When CoNb (Cmcm, no. 63) is calculated with DFT-r2SCAN, the volume is 14.4 Å³/atom.

When Ca2AuAl (Amm2) is calculated with DFT-r2SCAN, the volume is 26.8 Å³/atom.

When Fe10O11F9 (Pm) is calculated with r²SCAN+U, the volume is 10.9 Å³/atom.

We ran DFT-r2SCAN on Cu$_{2}$MgSi$_{2}$Y (P$\bar{3}$m1, no. 164) and found that its volume is 16.4 Å³/atom.

When Cr$_{2}$Ge$_{4}$MgO$_{12}$ (C2, no. 5) is calculated with r²SCAN+U, the volume is 11.8 Å³/atom.

When La$_{2}$PPd$_{6}$Sb (Pmmn, no. 59) is calculated with DFT-r2SCAN, the volume is 20.7 Å³/atom.

When CaMg5Au2 (Immm) is calculated with DFT-r2SCAN, the volume is 22.6 Å³/atom.

We ran DFT-r2SCAN on Cu$_{2}$Ni$_{3}$Sc (P6/mmm, no. 191) and found that its volume is 12.9 Å³/atom.

When CoLa$_{2}$Si (P2$_{1}$/m, no. 11) is calculated with DFT-r2SCAN, the volume is 25.3 Å³/atom.

When orthorhombic B₄FeSm (#55) is calculated with DFT-r2SCAN, the volume is 10.0 Å³/atom. Measurements on B4FeSm (Pbam) find a volume of 9.92 Å³/atom (diffraction).

When FNa$_{3}$S (Pnma, no. 62) is calculated with DFT-r2SCAN, the volume is 17.3 Å³/atom.

When AlLa$_{2}$Pt$_{3}$Si$_{4}$ (P$\bar{4}$m2, no. 115) is calculated with DFT-r2SCAN, the volume is 18.4 Å³/atom.

We ran r²SCAN+rVV10 on C$_{12}$H$_{14}$CdCl$_{2}$N$_{2}$ (P2$_{1}$/c, no. 14) and found that its volume is 10.2 Å³/atom.

We ran DFT-r2SCAN on LaVO$_{2}$(IO$_{3}$)$_{4}$·H$_{2}$O (P2$_{1}$, no. 4) and found that its volume is 14.1 Å³/atom. Experimentally, it has a volume of 14.03 Å³/atom (293 K, diffraction).

When FeMn (P$\bar{3}$m1, no. 164) is calculated with DFT-r2SCAN, the volume is 13.4 Å³/atom.

We ran r²SCAN+rVV10 on Br$_{6}$Fr$_{2}$RbSb (Fm$\bar{3}$m, no. 225) and found that its volume is 42.1 Å³/atom.

When Ge$_{2}$La$_{5}$Sn$_{2}$ (Cmce, no. 64) is calculated with DFT-r2SCAN, the volume is 31.4 Å³/atom.

We ran r²SCAN+rVV10 on BiI$_{6}$KTl$_{2}$ (R3, no. 146) and found that its volume is 45.7 Å³/atom.

We ran DFT-r2SCAN on Ag$_{5}$BiSe$_{4}$ (Immm, no. 71) and found that its volume is 24.2 Å³/atom.

When La$_{4}$NO$_{3}$ (Cmmm, no. 65) is calculated with DFT-r2SCAN, the volume is 17.4 Å³/atom.

When Au$_{4}$Ca$_{3}$In$_{4}$ (Immm, no. 71) is calculated with DFT-r2SCAN, the volume is 23.8 Å³/atom.

We ran DFT-r2SCAN on MgO$_{9}$Os$_{2}$Sr$_{3}$ (P$\bar{3}$m1, no. 164) and found that its volume is 12.3 Å³/atom.

We ran r²SCAN+rVV10 on Bi$_{2}$Sn$_{5}$Y$_{3}$ (Cmmm, no. 65) and found that its volume is 26.9 Å³/atom.

When C$_{16}$H$_{12}$N$_{2}$O$_{2}$ (P2$_{1}$/c, no. 14) is calculated with r²SCAN+rVV10, the volume is 8.9 Å³/atom.

We ran DFT-r2SCAN on Ba3Rh2Sn3 (Cmcm) and found that its volume is 30.2 Å³/atom.

We ran DFT-r2SCAN on LiCdRuF6 (P-31c) and found that its volume is 12.4 Å³/atom.

We ran r²SCAN+rVV10 on HgI$_{4}$Rb$_{2}$ (P2$_{1}$/m, no. 11) and found that its volume is 44.4 Å³/atom.

When Br$_{2}$CdCl$_{2}$Ga$_{2}$ (C2/m, no. 12) is calculated with r²SCAN+rVV10, the volume is 27.6 Å³/atom.

We ran r²SCAN+rVV10 on germanium ditelluride (GeTe$_{2}$) (Ibam, no. 72) and found that its volume is 34.6 Å³/atom.

We ran r²SCAN+rVV10 on BaCeSe$_{4}$ (C2/m, no. 12) and found that its volume is 28.2 Å³/atom.

We ran DFT-r2SCAN on AlBa$_{2}$BiO$_{6}$ (Fm$\bar{3}$m, no. 225) and found that its volume is 13.4 Å³/atom.

When Rh$_{4}$SnZr$_{3}$ (Pm, no. 6) is calculated with DFT-r2SCAN, the volume is 17.8 Å³/atom.